We ran optB86b-vdW on WAsBr (P63mc) and found that its atomic volume is 20 Å³ per atom.
We ran PBEsol on Ag and found that its atomic volume is 17 Å³ per atom. As measured, Ag (Fm-3m) has a volume of 16.87 Å³/atom (diffraction).
We ran CHGNet 0.3.0 (machine-learned potential) on monoclinic Cu2GeS3 (biaxial ε_∥ = -1%, (001) plane) and found that its atomic volume is 19 Å³ per atom.
We ran MACE-MPA-0 (machine-learned potential) on Zn2SrSb2 (#164) (pressure: 4 GPa) and found that its atomic volume is 26 Å³ per atom. Measurements on Zn2SrSb2 (P-3m1) at ambient pressure find a volume of 27.06 Å³/atom (diffraction).
We ran PBE on CuAu-type In0.5Ga0.5As (biaxial ε_∥ = +1.5%, (001) plane) and found that its atomic volume is 27 Å³ per atom.
When Cs4Si3S3 (#42) is calculated with r2SCAN, the atomic volume is 36 Å³ per atom.
We ran PBEsol on Ga4BAs2Sb3 (#160) and found that its atomic volume is 25 Å³ per atom.
We ran PET-OMat-S+D3(BJ) (machine-learned potential) on NbYO4 (#13) and found that its atomic volume is 12 Å³ per atom. When NbYO4 (C2/c) is measured, the volume is 12.22 Å³/atom (diffraction).
When cubic TiBaO3 is calculated with WC, the atomic volume is 13 Å³ per atom. In the lab, TiBaO3 (Pm-3m) shows a volume of 12.86 Å³/atom (diffraction).
We ran MACE-MPA-0 (machine-learned potential) on tetragonal LaC2 (-0.8% uniaxial strain parallel to [001]) and found that its atomic volume is 17 Å³ per atom. In the lab, unstrained LaC2 (I4/mmm) shows a volume of 16.95 Å³/atom (diffraction).
We ran MACE-MPA-0 (machine-learned potential) on InCa3 (#225) (biaxial ε_∥ = -2%, (001) plane) and found that its atomic volume is 32 Å³ per atom.
We ran PBEsol on KLiO8I2 (R-3m) (at 5 GPa) and found that its atomic volume is 14 Å³ per atom.
We ran PET-OMat-S (machine-learned potential) on ordered Hg0.25Cd0.25Zn0.5O (#156) and found that its atomic volume is 15 Å³ per atom.
When CuCo (#25) (biaxial ε_∥ = +1.5%, (001) plane) is calculated with PBEsol, the atomic volume is 11 Å³ per atom.
When NiPd2PtSi4 (#6) is calculated with MACE-MPA-0 (machine-learned potential), the atomic volume is 14 Å³ per atom.
When TaBiPb2O6 (#25) (pressure: 3 GPa) is calculated with rev-vdW-DF2, the atomic volume is 16 Å³ per atom.
We ran PBEsol on HfSrSi3O9 (#188) and found that its atomic volume is 14 Å³ per atom.
We ran SevenNet-l3i5 (machine-learned potential) on fergusonite TaYO4 (#15) and found that its atomic volume is 13 Å³ per atom. As measured, TaYO4 (P2/c) has a volume of 12.22 Å³/atom (diffraction).
We ran PBEsol on monoclinic SnCu2S3 (biaxial ε_∥ = +0.8%, (100) plane) and found that its atomic volume is 20 Å³ per atom. When unstrained SnCu2S3 (Cc) is measured, the volume is 20.11 Å³/atom (diffraction).
We ran MACE-MPA-0 (machine-learned potential) on Ta2LuYO8 (#5) and found that its atomic volume is 12 Å³ per atom.
When B1 InN is calculated with r2SCAN+rVV10, the atomic volume is 13 Å³ per atom. Experimentally, InN (P63mc) has a volume of 15.39 Å³/atom (diffraction).
When Be2TaVC2 (P-6m2) (-0.75% biaxial strain in the (10-10) plane) is calculated with PBE, the atomic volume is 9 Å³ per atom.
We ran PBEsol on Al2SbAs (F-43m) and found that its atomic volume is 26 Å³ per atom.
When Si5C3Ge2 (R3m) is calculated with CHGNet 0.3.0 (machine-learned potential) (remark: doubtful: it relaxed to a cell whose proportions differ from the given one's by over 8%), the atomic volume is 14 Å³ per atom.